DFT results

Q: What does GGA-PBE give for high-temperature clinoenstatite (MgSiO3) [C2/c] (+3% biaxial strain in the (001) plane)?
A: The volume per atom is 11.6 A^3/atom.
Measurements on unstrained MgSiO3 (Pbca) find a volume of 10.43 Å³/atom (diffraction).

Q: What does GGA-PBEsol give for ordered In0.5Ga0.5P [Cm, #8] (under biaxial strain of -1% in the (001) plane)?
A: The volume per atom is 22.3 A^3/atom.